Simulation summary

## beryllonite (BeNaPO4)
hybrid DFT (HSE06) results
static dielectric constant: 7

## pyrite FeS2
PBE+D3 results
static dielectric constant: 26
expt.: static permittivity 24.11

## BiTeI [P3m1]
r2SCAN0 results
static dielectric constant: 28

## EuF2 [Fm-3m]
PBEsol+U results
remark: on the crystal relaxed again in that, with a U of 8.8 eV on Eu
static dielectric constant: 9
expt.: static permittivity 7.7 (298 K, at 1-300 kHz)

## CuGd2BaO5 [Pnma]
B3LYP results
static dielectric constant: 22
expt.: static permittivity 16 (ceramic, microwave frequency)

## Ta2NiBa3O9 [P-3m1]
PBE+D3 results
static dielectric constant: 28
expt.: static permittivity 23 (perovskite, ceramic, microwave, about 7 GHz)

## ZnEr2BaO5 [Pnma]
hybrid DFT (HSE06) results
static dielectric constant: 19
expt.: static permittivity 16.3 (ceramic, at 9.9 GHz)

## clinopyroxene MgCaSi2O6
PBE+D3 results
static dielectric constant: 8
expt.: static permittivity 10 (diopside)

## spinel Cr2CdSe4 [Fd-3m]
r2SCAN, with HSE06's ε∞ results
static dielectric constant: 11
expt.: static permittivity 14.2 (spinel, 295 K)

## Ca2Mg5Si8O24H2 [C2/m]
r2SCANh results
static dielectric constant: 6
expt.: static permittivity 7.6 (tremolite)

## columbite Nb2CoO6
r2SCAN+D4, with HSE06's ε∞ results
static dielectric constant: 24
expt.: static permittivity 20.5 (ceramic, at microwave frequency)

## FeCaSi2O6 [C2/c]
HSE06+D3 results
static dielectric constant: 9
expt.: static permittivity 8.99 (hedenbergite, diopside type)

## zinc-blende BP
DFT (PBEsol) results
static dielectric constant: 9
expt.: static permittivity 11 (cubic, 298 K)

## zinc-blende CuCl
HSEsol results
static dielectric constant: 6
expt.: static permittivity 9.8 (298 K, at 1 kHz)

## rock-salt LiCl
revPBE results
static dielectric constant: 21
expt.: static permittivity 11.1

## B4C [Cm]
RPBE results
static dielectric constant: 8
expt.: B4C (rhombohedral, R-3m): static permittivity 10

## rutile SnO2
r2SCAN0 results
static dielectric constant: 10
expt.: static permittivity 14 (cassiterite, natural mineral, dielectric-liquid separation method)

## AlSb [F-43m]
BLYP results
static dielectric constant: 14
expt.: static permittivity 12.04

## wulfenite (PbMoO4) [I41/a]
PBE+D3 results
remark: D3 may have made this false
static dielectric constant: 27
expt.: static permittivity 40.6 (tetragonal, along c)

## orthorhombic CsPbBr3 [Pnma]
r2SCAN+rVV10 results
static dielectric constant: 17
expt.: static permittivity 20.5 (MHz dielectric measurement)

## rock-salt CaO
RPBE results
static dielectric constant: 18
expt.: static permittivity 11.1 (infrared dielectric response)

## PbO [P4/nmm]
B3LYP results
remark: it relaxed far from the starting structure
static dielectric constant: 12
expt.: static permittivity 25.9 (tetragonal, 298 K)

## rutile MnF2 [P42/mnm]
r2SCAN+D3, with HSE06's ε∞ results
remark: D3 may have made this false
static dielectric constant: 8

## rhombohedral AlNdO3
PBE+D3 results
static dielectric constant: 24
expt.: static permittivity 22.3 (ceramic, at 10 GHz)